Simulation summary

formula, space group, system, experiment, functional, remark, result
α-cristobalite-like CO₂, -, -, "CO2 (Pa-3): volume 14.82 Å³/atom (150 K, diffraction)", PBE, -, V/N 7.8 Å³/atom
Ta₆ZrC₇, Immm, -, -, r2SCAN+rVV10, -, enthalpy of formation -0.81 eV atom⁻¹
Ga₂InP₂As, Imm2, -, -, PBEsol, -, calculated Eg (direct) 0.675 eV
KNaMg₂As₂, P4mm, -, -, PBE, doubtful, reciprocal of the direction-averaged inverse hole effective mass 0.293 m₀
SrAl₂ZrO₆, Imm2, -, -, PBE0@PBE, -, calculated Eg (direct) 6.193 eV
Sr₂MnFeO₆, P4/mmm, "+1.5% shear, axes [110] and [001]", -, r2SCAN+rVV10, -, net spin moment 0.70 μB/atom
SnPtS₄, C2/m, under biaxial strain of +1.5% in the (001) plane, -, PBE+D3(BJ), doubtful, εs 15.0
Nb2CN, P3m1, -, -, PBEsol, -, average DOS within approximately ±0.4 eV of the Fermi level 0.394 states/eV per atom; total energy minus that of the P3̄m1 configuration in which 8% of pairs are unlike -15.56 meV per atom
Cd2STe, P3m1, +1% biaxial strain in the (0001) plane, -, PBEsol, -, V/N 29.5 Å³/atom
Mo₂Re₂S₇Se, P3m1, -, -, PBE+D3(BJ), -, V/N 17.3 Å³/atom
LaIn2BO6, R32, -, -, MACE-MPA-0 (machine-learned potential), -, lowest zone-center optical phonon frequency (negative if imaginary) -75.84 cm-1
rock-salt TiN, Fm-3m, -0.5% uniaxial strain along [001], unstrained TiN (Fm-3m): volume 9.51 Å³/atom (diffraction), PET-OMat-S (machine-learned potential), -, V/N 9.6 Å³/atom
HfN, P63/mmc, -3% biaxial strain in the (0001) plane, -, PBE, -, lowest zone-center optical phonon frequency (negative if imaginary) 133.0 cm-1
hcp Ni, P63/mmc, -, Ni (Fm-3m): saturation moment per atom 0.6 μB (bulk value), r2SCAN, -, net spin moment 0.68 μB/atom
Mo₄FeNiB₄, C2/m, -, -, SevenNet-l3i5 (machine-learned potential), -, V/N 10.4 Å³/atom
YScO3, P63/mmc, -, "YScO3 (perovskite, Pnma): density 4.931 g/cm³ (from unit-cell volume)", PBE, -, lattice constant a 3.582 Å; cell length c 12.39 Å; density ρ 4.388 g/cm³; mean NN distance 2.119 Å